BaSr2SnC in P4/mmm
functional: MACE-MPA-0 (machine-learned potential)
remark: doubtful: it relaxed to a cell whose proportions differ from the given one's by over 8%
single-crystal elastic constant C44: 12.93 GPa
Hill-averaged Poisson ratio: 0.223
polycrystalline P-wave velocity: 3.283 km s⁻¹
transverse acoustic velocity v$_{T}$ in polycrystalline form: 1.960 km s⁻¹
elastic Debye temperature θ$_{D}$: 200.2 K

W$_{2}$Ta$_{2}$C$_{3}$ in #12
functional: HSE06 hybrid DFT
volume: 11.6 Å³/atom

orthorhombic SrCuO$_{2}$, at 7.5 GPa
functional: DFT (PBEsol)
min. optical phonon freq. at Γ (imag. as negative): 71.00 cm^-1

scheelite lutetium vanadate
functional: BEEF-vdW
volume: 11.8 Å³/atom
measured: LuVO4 (I41/amd): volume = 12.80 Å³/atom (298 K, diffraction)

ordered In$_{0.5}$Ga$_{0.25}$Al$_{0.25}$Se in #5
functional: MN15-L
CBM effective mass: 0.40 mₑ

TiIrBi in #216
functional: TPSSh
theoretical E$_{g}$: 1.32 eV

thortveitite-type scandium digermanate, -0.75% biaxial strain in the (100) plane
functional: DSH+SOC
theoretical E$_{g}$: 8.02 eV

Pb$_{3}$Hg$_{2}$Se$_{5}$ in #160
functional: HLE17
directionally averaged hole effective mass (harmonic mean): 0.747 mₑ

TaWInC in P-6m2
functional: AM05
volume: 14.8 Å³/atom

RbScSe$_{2}$ in #166
functional: DFT (PBEsol)
directionally averaged hole effective mass (harmonic mean): 0.363 mₑ
Hill-averaged shear modulus G$_{H}$: 26.48 GPa
E$_{VRH}$: 65.96 GPa
single-crystal elastic constant C11: 79.32 GPa
single-crystal elastic constant C12: 22.81 GPa

α-zirconium in #194, +1.5% shear strain between [11-20] and [0001]
functional: SCAN
density of states within about 0.2 eV of the Fermi energy: 0.938 states/eV per atom
Fermi velocity averaged over the Fermi surface: 3.294 10⁵ m/s

RhPt in #221
functional: DFT (PBEsol)
density of states within about 0.2 eV of the Fermi energy: 1.654 states/eV per atom
Fermi velocity averaged over the Fermi surface: 3.280 10⁵ m/s

Cu2CdSnS2Te2 in Fmm2, at 2 GPa
functional: DFT-LDA
theoretical E$_{g}$: 0.00 eV

Au$_{3}$Pt in #139
functional: r2SCAN meta-GGA
phonon resistivity ρ$_{ph}$ perpendicular to c at T = 300 K: 2.945 uOhm cm
phonon contribution to the c-axis resistivity at 300 K: 2.254 uOhm cm
electron-phonon coupling parameter: 0.119
300 K electron mean free path: 42.69 nm

Sr3CaGa2 in P4/mmm
functional: r2SCAN+D4
volume: 35.1 Å³/atom

Ba$_{2}$LaNbO$_{6}$ in #12
functional: DD-RSH-CAM+SOC
theoretical E$_{g}$: 5.77 eV